r²SCAN+SOC run on Hf3N4 [R-3m, no. 166] finished: mean atomic volume = 12.0 Å³ per atom; vs observed: Hf3N4 (I-43d): volume 10.75 Å³/atom (diffraction)
r²SCAN run on Cs2Cd2SSe2 [C2/m, no. 12] finished: ε(0) = 10.4
LAK run on SrScPO [Pmc21, no. 26] finished: theoretical bandgap = 1.91 eV
optPBE-vdW run on TiNi2P2 [I4/mmm] finished: formation enthalpy = -0.63 eV atom⁻¹
rigid-ion Morse (force field) run on Li2O [Fm-3m], +2.4% uniaxial strain along [110], other dimensions held finished: E_strain = 2.917 meV atom⁻¹, axial stress under uniaxial loading (tensile positive) = 4.616 GPa
r²SCAN run on BaO3 [Aea2], at 7.5 GPa (remark: without LO-TO splitting) finished: highest-frequency Γ mode without LO–TO splitting = 948 cm^-1
GLLB-SC run on ordered Ge0.5Si0.5O2 [Cmmm, no. 65], +0.8% isotropic strain within the (010) plane finished: theoretical Eg (direct) = 5.293 eV
optB88-vdW run on HfSeH2 [R-3m, no. 166], -1% isotropic strain within the (0001) plane finished: E_strain = 2.091 meV atom⁻¹, mean biaxial stress (tension positive) = -2.691 GPa
HSE06 run on Nb2AuC [R-3m, no. 166] (remark: without LO-TO splitting) finished: highest-frequency Γ mode without LO–TO splitting = 668 cm^-1
optB88-vdW run on 3R-TaS2, under uniaxial strain of -3% in the [0001] direction (remark: without LO-TO splitting) finished: highest-frequency Γ mode without LO–TO splitting = 404 cm^-1; vs observed: unstrained TaS2 (2H, P63/mmc): highest zone-centre phonon 400 cm⁻¹ (Raman spectroscopy)
GGA-PBEsol run on ZrNbGe2O8 [Immm, no. 71], at 5 GPa finished: lowest zone-centre optic mode frequency (negative when imaginary) = 124.9 cm^-1
rMS-RPBEl run on CaMg2Pt3 [P4/mmm] finished: formation enthalpy = -0.73 eV atom⁻¹
GAM run on Al3Au4Zn [P4/mmm, no. 123] finished: mean atomic volume = 16.6 Å³ per atom
GGA-PBEsol run on ordered K0.5Na0.5TlO [Cm, no. 8] finished: lowest zone-centre optic mode frequency (negative when imaginary) = 52.52 cm^-1, mean electronic dielectric constant ε∞ = 5.475, directionally averaged long-wavelength refractive index = 2.340
r²SCAN run on Zr2Nb4C3 [P-3m1] finished: formation enthalpy = -0.62 eV atom⁻¹
GGA-PBEsol run on Be8Se7O [P3m1, no. 156] finished: mean electronic dielectric constant ε∞ = 6.199, lattice thermal conductivity at 300 K, averaged over x, y and z = 22.02 W/(m·K), lattice thermal conductivity perpendicular to the c axis at 300 K = 21.69 W/(m·K), c-axis lattice thermal conductivity at 300 K = 22.70 W/(m·K), Tr(κL)/3 at 300 K with zero isotopic mass variance = 24.79 W/(m·K), directionally averaged long-wavelength refractive index = 2.490
GGA-PBEsol run on Hf4AsGeN2 [P-6m2], on the lattice of Hf4AuGeN2 finished: room-temperature resistivity = 21.9 μΩ-cm
r²SCAN+SOC run on Ba3Zn3SbAs2H3 [R3, no. 146] finished: formation enthalpy = -0.85 eV atom⁻¹
HSE06 run on ordered CuHgGaTe0.5S2.5 [P1, no. 1], at the lattice parameters of Cu2Hg2In2TeS5 finished: theoretical bandgap = 0.35 eV
LDA run on B4 MgSe finished: mean atomic volume = 25.9 Å³ per atom
r²SCAN run on pyrochlore Lu2V2O7, under uniaxial strain of -2.4% in the [110] direction finished: mass density = 7.790 g cm⁻³, average nearest-neighbor distance = 1.973 Å, minimum first-shell distance around V = 1.890 Å, distance from V to its farthest first-shell neighbor = 1.951 Å, avg. transverse strain εT = 0.780 %
r²SCAN run on Lu2InSn3O6 [C2/m, no. 12], -1% isotropic strain within the (010) plane finished: distance from O to its farthest first-shell neighbor = 2.273 Å, strain along the (010) plane normal = 0.854 %
HSE12 run on ScPt2Ga [P4/mmm] finished: bulk elastic modulus = 170 GPa
r²SCAN+D3(BJ) run on Y2Cu2In [Immm, no. 71] finished: mean atomic volume = 20.7 Å³ per atom
HISS run on Li2Cu2TiS4 [I-42m] finished: ΘD (elastic) = 324.7 K
r²SCAN run on MnCo4Ga3 [R-3m], -3.6% biaxial strain in the (0001) plane, other dimensions held finished: theoretical bandgap = 0.00 eV
HSEsol run on ordered Ba0.5Ca0.5NbB4 [Immm, no. 71] finished: theoretical bandgap = 0.00 eV
LDA run on tetragonal KN3 [I4/mcm, no. 140], under uniaxial strain of -1% in the [100] direction finished: mean atomic volume = 14.6 Å³ per atom; vs observed: unstrained KN3 (I4/mcm): volume 16.62 Å³/atom (diffraction)
HSE06 run on ordered Ga0.8Al0.2P0.2As0.8 [R3m, no. 160], -0.75% isotropic strain within the (0001) plane finished: mean atomic volume = 22.2 Å³ per atom
GGA-PBEsol run on LiVCoAl [F-43m, no. 216] finished: formation enthalpy = -0.28 eV atom⁻¹
PBEsol+DMFT run on SrNi2Si2N [I4/mmm, no. 139], +3% strain along [100], no Poisson relaxation finished: max. long-lived d moment (PM state) = 0.060 Bohr magnetons, largest instantaneous d-electron local moment = 0.977 Bohr magnetons, mass enhancement m*/m = 1.176
GGA-PBEsol run on Mo4Ru [I4/m, no. 87] finished: c-axis resistivity–mean free path product = 5.571 10⁻¹⁶ Ω m²